{"compound": "chalcopyrite MgSiN2", "space_group": "I-42d", "system": "(110) surface, 9.8 Å film", "method": "HSE06@PBE", "ionization potential [eV]": 6.25}
{"compound": "rhombohedral InBP2", "space_group": "No. 160", "method": "DFT-PBE", "volume [Å³ per atom]": 18.5}
{"compound": "Li2In2TaNb3N8", "space_group": "C222", "method": "DFT-PBEsol", "energy of formation [eV per atom]": -0.71}
{"compound": "monoclinic Ge3Si3N8", "space_group": "No. 9", "system": "vanadium incorporated on the Ge sublattice (site 2 of 3), 1/6 substitution", "method": "DFT-PBEsol", "lattice constant a [Å]": 8.037, "lattice constant b [Å]": 13.81, "lattice constant c [Å]": 5.804, "mean distance from the doped site to its 4 nearest neighbours [Å]": 1.855, "change in volume per atom [%]": 0.548}
{"compound": "orthorhombic CsNbWO6", "space_group": "No. 74", "system": "v_W^{×}, 36-atom supercell", "method": "vdW-DF-cx", "theoretical widest gap near the Fermi level [eV]": 2.133, "theoretical gap between filled and empty levels [eV]": 0.000, "experiment": "undoped CsNbWO6 (alloy, Fd-3m): band gap = 3.5 eV (diffuse reflectance)"}
{"compound": "tetragonal Rb3NbO8", "space_group": "No. 121", "system": "v_Rb^{×} (8-fold site), 24-atom supercell", "method": "revTPSS", "net spin moment of the cell [μB]": 1.001, "largest spin moment on one atom [μB]": 0.099}
{"compound": "TiIrO4", "space_group": "Cmmm", "system": "neutral O vacancy (next to 1 Ir and 2 Ti), 24-atom cell", "method": "DFT-PBEsol", "density of states within about 0.4 eV of the Fermi level [states/eV per atom]": 0.437}
{"compound": "TaNbN2", "space_group": "P3m1", "method": "PET-MAD-S 1.6 (machine-learned potential)", "shear modulus (Hill average) [GPa]": 184.2, "Young's modulus (Hill average) [GPa]": 446.9, "elastic constant C11 [GPa]": 499.6, "elastic constant C12 [GPa]": 186.6, "elastic constant C13 [GPa]": 91.39, "elastic constant C33 [GPa]": 599.6}
{"compound": "wurtzite GaN", "space_group": "P63mc", "system": "(10-10) surface, 11.0 Å film", "method": "DFT-PBE", "ionization potential [eV]": 5.70, "experiment": "GaN (P63mc): ionisation energy = 7.5 eV (p-type; sum of electron affinity and band gap)"}
{"compound": "cubic BaCa", "space_group": "No. 221", "method": "DFT-PBEsol", "energy of formation [eV per atom]": 0.03}
{"compound": "rhombohedral NiBr2", "space_group": "No. 166", "system": "2D sheet, 3 layers thick", "method": "rVV10", "largest spin moment on one atom [μB]": 1.410}
{"compound": "Bi2Se3O10", "space_group": "C2/c", "system": "neutral Se vacancy (4-fold site), 30-atom cell", "method": "RPBE", "theoretical widest gap near the Fermi level [eV]": 0.734, "theoretical gap between filled and empty levels [eV]": 0.734}
{"compound": "tetragonal Zn2TiO4", "space_group": "No. 95", "method": "DFT-r2SCAN", "lattice constant a [Å]": 6.011, "lattice constant c [Å]": 8.395, "experiment": "a = 5.993, c = 8.427 Å (diffraction)"}
{"compound": "tetragonal SrCuNiAs2(100)", "space_group": "No. 119", "system": "8.3 Å thick film", "method": "MACE-MPA-0 (machine-learned potential)", "surface energy [J/m²]": 0.78}
{"compound": "hexagonal WC", "space_group": "No. 187", "method": "DFT-PBE", "lattice constant a [Å]": 2.922, "lattice constant c [Å]": 2.848, "density [g/cm³]": 15.44, "mean distance to the nearest neighbour [Å]": 2.208, "shortest distance between two atoms [Å]": 2.208, "experiment": "a = 2.906, c = 2.837 Å (WC type), density = 15.8 g/cm³ (hexagonal, X-ray density)"}
{"compound": "Ti2NbVSi8", "space_group": "Pmm2", "system": "Ge substituting for Si (site 1 of 8), 12.5% Ge", "method": "DFT (LDA)", "density of states within about 0.4 eV of the Fermi level [states/eV per atom]": 0.461}
{"compound": "monoclinic CaMg5Te6", "space_group": "No. 8", "system": "Ga_Mg (site 5 of 5), 10% Ga substitution", "method": "DFT-PBE", "remark": "doubtful", "net spin moment of the cell [μB]": 0.196, "largest spin moment on one atom [μB]": 0.038}
{"compound": "HPbOBr", "space_group": "Pnma", "system": "(100) surface, 7.3 Å film", "method": "HSE06@PBE", "theoretical smallest direct gap [eV]": 4.210}
{"compound": "triclinic TiMoWSnS8", "space_group": "No. 2", "method": "DFT (LDA)", "remark": "doubtful: it includes the strain energy of another functional's geometry", "energy of formation [eV per atom]": -0.81}
{"compound": "cubic CdO", "space_group": "No. 225", "system": "In_Cd, 25% In substitution", "method": "LAK", "density of states within about 0.4 eV of the Fermi level [states/eV per atom]": 0.114}
{"compound": "WMoO6", "space_group": "P4cc", "method": "DFT-r2SCAN", "remark": "doubtful: it includes the strain energy of another functional's geometry", "energy of formation [eV per atom]": -2.18}
{"compound": "tetragonal InBN2", "space_group": "No. 115", "method": "PET-OMAD-S (machine-learned potential)", "remark": "doubtful: the cell and its end members may not have kept one structure", "energy of mixing from BN and InN in the F-43m structure [meV/atom]": 598.2}
{"compound": "B31 NiSi", "method": "RPBE+SOC", "density of states within about 0.4 eV of the Fermi level [states/eV per atom]": 0.267}
{"compound": "AuCuSn2", "space_group": "Imm2", "method": "DFT (LDA)", "remark": "doubtful: it includes the strain energy of another functional's geometry", "energy of formation [eV per atom]": -0.02}
{"compound": "Al4AsP3", "space_group": "P-43m", "method": "GFN1-xTB (tight binding)", "shear modulus (Hill average) [GPa]": 35.77, "Young's modulus (Hill average) [GPa]": 91.63, "highest zone-centre vibration of the computed cell [cm⁻¹]": 379.9, "energy of mixing from AlAs and AlP in the F-43m structure [meV/atom]": -21.68, "Poisson's ratio (Hill average)": 0.281, "Vickers hardness (empirical estimate) [GPa]": 5.401}
{"compound": "orthorhombic ScPb2NbO6", "space_group": "No. 38", "system": "v_O^{×} (next to 1 Nb), vs. pure elements, 30 atoms/cell", "method": "MACE-MPA-0+D3(BJ) (machine-learned potential)", "defect formation energy [eV]": 4.93}
{"compound": "hexagonal FeCo3(11-20)", "space_group": "No. 187", "system": "7.4 Å thick film", "method": "DFT-PBEsol", "density of states within about 0.2 eV of the Fermi level [states/eV per atom]": 0.853, "largest spin moment on one atom [μB]": 2.830}
{"compound": "hexagonal ScY2AlO6", "space_group": "No. 187", "method": "r2SCAN+D3(BJ)", "theoretical band gap [eV]": 3.65}
{"compound": "WRuO4", "system": "(010) film, about 14 Å thick ({110} on the underlying tetragonal axes), with Se for the outermost O", "method": "DFT-PBE", "density of states within about 0.2 eV of the Fermi level [states/eV per atom]": 0.444}
{"compound": "trigonal Ga5AlN6", "space_group": "No. 157", "system": "C_N (site 1 of 3), 5.56% C substitution", "method": "DFT-PBEsol", "remark": "doubtful: the moment doesn't fit the electron count, so bands are partly filled on this k-mesh", "theoretical widest gap near the Fermi level [eV]": 1.968, "theoretical gap between filled and empty levels [eV]": 0.000}
{"compound": "trigonal PbGe11", "space_group": "No. 156", "system": "Al_Pb, 1/4 substitution", "method": "DFT-r2SCAN", "density of states within about 0.4 eV of the Fermi level [states/eV per atom]": 0.068}
{"compound": "orthorhombic Ta2NbGe6(001)", "space_group": "No. 21", "system": "20.3 Å thick film", "method": "DFT-PBEsol", "density of states within about 0.2 eV of the Fermi level [states/eV per atom]": 0.573}